w-BN, (11-20) face, 5.1 Å thick layer; revPBE; conduction band minimum below the vacuum level 2.47 eV; vs lab value: BN (cubic, F-43m): electron affinity = -0.3 eV
wurtzite SeZn, As substituting for Se (As_Se), +2% biaxial strain in the (0001) plane, 1/18 doping; PBE; computed widest gap in the density of states around E_F 1.141 eV; computed energy separation between the highest filled and lowest empty states 0.000 eV; vs lab value: undoped SeZn (wurtzite, P63mc): band gap = 2.8 eV (0 K, direct)
tetragonal Cu₂Pt₂S₃Te in I4/mmm, no. 139; SevenNet-l3i5 (machine-learned potential); maximum zone-centre phonon frequency ω_max of the modelled cell 222.1 1/cm
cubic MgNi in Pm-3m, no. 221; PBEsol; E_f -0.10 eV atom⁻¹
HfMoN2 in P-6m2, (11-20) surface, 4.5 Å film; PBEsol; specific surface energy 1.84 J m-2
C54 Si₂Ti, (001) face, 10.6 Å thick layer; r2SCAN; vacuum work function 3.67 eV; vs lab value: Si2Ti (Fddd): work function = 3.95 eV
rhombohedral ordered PbS₀.₅Se₀.₅ in R-3m, no. 166; HSE06; computed minimum direct band gap 0.728 eV; vs lab value: PbS0.5Se0.5 (alloy, Fm-3m): band gap = 0.33 eV (300 K)
monoclinic Ge₇Si₅ in Cm, no. 8, In substituting for Ge (In_Ge) (site 4 of 7), site fraction 1/21; r2SCAN; a 14.69 Å; cell parameter along the b axis 3.931 Å; unit-cell edge length c 9.433 Å; ⟨d_NN⟩ (dopant site, 4-fold coordination) 2.536 Å; volumetric strain based on volume per atom 1.400 %
C14 CaMg₂, (10-10) face, 10.8 Å thick layer; PBE; density of states within about 0.2 eV of the Fermi energy 0.781 states/eV per atom
hexagonal CrPTi in P-62m, no. 189, Cu substituting for Cr (Cu_Cr), site fraction 1/9; r2SCAN; a 6.347 Å; unit-cell edge length c 3.283 Å; ⟨d_NN⟩ (dopant site, 12-fold coordination) 2.643 Å; volumetric strain based on volume per atom 0.544 %
orthorhombic ordered W₀.₂₅Mo₀.₇₅N in Fmm2, no. 42, O substituting for N (O_N) (next to 5 Mo and 1 W), site fraction 1/12; AM05; density of states within about 0.4 eV of the Fermi energy 0.536 states/eV per atom
tetragonal ZnZr₂ in I4/mmm, no. 139; PBE; volume per atom 20.5 Å³ per atom
orthorhombic Ag₂AsCd₂O₈P in Amm2, no. 38; LDA; volume per atom 12.5 Å³ per atom
Ga2SeS in P63mc, sheet, 1 layer; r²SCAN+rVV10 (remark: doubtful); conduction band minimum below the vacuum level 3.52 eV
alpha-GaPO4 in P3121; PBEsol (remark: doubtful: it includes the strain energy of another functional's geometry); E_f -2.08 eV atom⁻¹; vs lab value: formation enthalpy = -1413 kJ/mol (trigonal)
hexagonal ordered Hf₀.₂₅Zr₀.₇₅ in P6₃/mmc, no. 194; revPBE; density of states within about 0.2 eV of the Fermi energy 0.903 states/eV per atom